Calculated properties

| Formula | Symmetry | System | Theory | Remark | Result | expt. |
|---|---|---|---|---|---|---|
| cubic SrCl₂ | - | - | r²SCAN | - | theoretical band gap 5.9 eV | band gap = 7.5 eV (Cl K and L2) |
| Ni₄AlSi₃ | R3 | - | r2SCAN+DMFT at 600 K with a fixed double counting | - | magnetic ions' share of the states at the poorer edge of the gap by DMFT, taken as 0 if there is no gap or a wide band sets it 0.00 % | - |
| perovskite-type HoRh₃B | - | - | r²SCAN | 4f moments left out; the magnetic order is undecided | largest atomic moment 0.17 μB; magnetisation 0.08 T; size of the spin polarisation at Fermi level 4 %; lead of parallel spins over the best other order 2 meV per magnetic atom | - |
| Cs2TeI4Cl2 | C2/m | - | r²SCAN | - | shear modulus 4.8 GPa; Young's modulus 12.2 GPa | - |
| In2V3Mo6S18 | P-1 | - | r²SCAN | - | density 4.04 g/cm³; energy above competing phases 87 meV/atom; cohesive energy 4.58 eV/atom; states at Fermi level 0.16 per eV per atom | - |
| Ba₃BiAs | Cmcm | - | r2SCAN+rVV10 | - | bulk modulus 27 GPa | - |
| K₂BaGd₂O₅ | R3m | - | r²SCAN | - | energy of formation -2.8 eV per atom | - |
| Rb2VI4Cl2 | C2/m | - | r2SCAN+U+rVV10 | the magnetic order is undecided | net moment 0.0 μB per atom | - |
| BaSiO3 | P212121 | - | G0W0@r2SCAN | - | least direct gap by G0W0 from r2SCAN 7.68 eV; excess of the least direct gap over the band gap by G0W0 from r2SCAN 0.10 eV | - |
| BaReO₃ | Pm-3m | - | HSE | - | net moment 0.0 μB per atom | - |
| Mo3Mn | Fm-3m | (100) surface | r²SCAN | - | surface energy 2.8 J/m² | - |
| LuMgTiH₇ | P-1 | - | r2SCAN+rVV10 | - | density 5.17 g/cm³; energy above competing phases 47 meV/atom; cohesive energy 3.26 eV/atom; states at Fermi level 0.09 per eV per atom | - |